Calculated properties

Task: estimate the PET-OMAD-S (machine-learned potential) result for VZrHfN₂ (R3m, No. 160).
Answer: mean atomic volume 12.4 Å³/atom

Task: estimate the DFT-PBEsol result for ordered InAs₀.₂₅P₀.₇₅ (Pm-3m, No. 221) (-2% uniaxial strain along [110]).
Answer: mean atomic volume 20.8 Å³/atom

Task: estimate the HISS result for ZnSrOTe (P6₃mc, No. 186).
Answer: mean atomic volume 23.4 Å³/atom

Q: What does DFT-PBEsol give for AlTa₂Zr₃C₂ (P3m1, No. 156)?
A: The mean atomic volume is 16.2 Å³/atom.

Task: estimate the rVV10 result for Ge₄SF₆ (R3, No. 146) (at 4.5 GPa).
Answer: mean atomic volume 15.2 Å³/atom

Task: estimate the DFT-HSE06 result for BiO₂ (C2/c, No. 15) (+1% uniaxial strain along [001]).
Answer: mean atomic volume 15.0 Å³/atom
Experiment gives unstrained BiO2 (C2/c) a volume of 13.98 Å³/atom (diffraction).

Q: What does DFT (LDA) give for WC-type ZrS (+2% biaxial strain in the (10-10) plane)?
A: The mean atomic volume is 17.4 Å³/atom.
Experimentally, unstrained ZrS (P4/nmm) has a volume of 19.88 Å³/atom (diffraction).

Q: What does DFT (LDA) give for SnSe₂O₆ (P2₁/c, No. 14) (+2.4% biaxial strain in the (100) plane)?
A: The mean atomic volume is 14.5 Å³/atom.

Q: What does PET-MAD-S 1.6 (machine-learned potential) give for CdMgTeS (Pm, No. 6)?
A: The mean atomic volume is 29.4 Å³/atom.

Task: estimate the DFT-r2SCAN result for Ga2Se2Te (I41md) (-4.5% biaxial strain in the (110) plane).
Answer: mean atomic volume 27.5 Å³/atom
Experimentally, unstrained Ga2Se2Te (I41md) has a volume of 28.26 Å³/atom (diffraction).

Task: estimate the DFT-HSE06 result for SnGeSi₄ (P3m1, No. 156).
Answer: mean atomic volume 22.8 Å³/atom

Task: estimate the DFT-HSE06 result for CsSnFBr2 (P21/m) (at 6 GPa).
Answer: mean atomic volume 25.9 Å³/atom

Task: estimate the DFT (LDA) result for NaHSe (R3m).
Answer: mean atomic volume 17.6 Å³/atom

Task: estimate the r²SCAN+SOC result for ZrHf₃Ge₄Sb₄ (I4mm, No. 107) (at 2 GPa).
Answer: mean atomic volume 20.4 Å³/atom

Task: estimate the MACE-MPA-0 (machine-learned potential) result for ScMoSnN (P63mc).
Answer: mean atomic volume 15.8 Å³/atom

Q: What does HSE12s give for Mg3Hf3NiPd5 (Cmm2) (at 4 GPa)?
A: The mean atomic volume is 16.6 Å³/atom.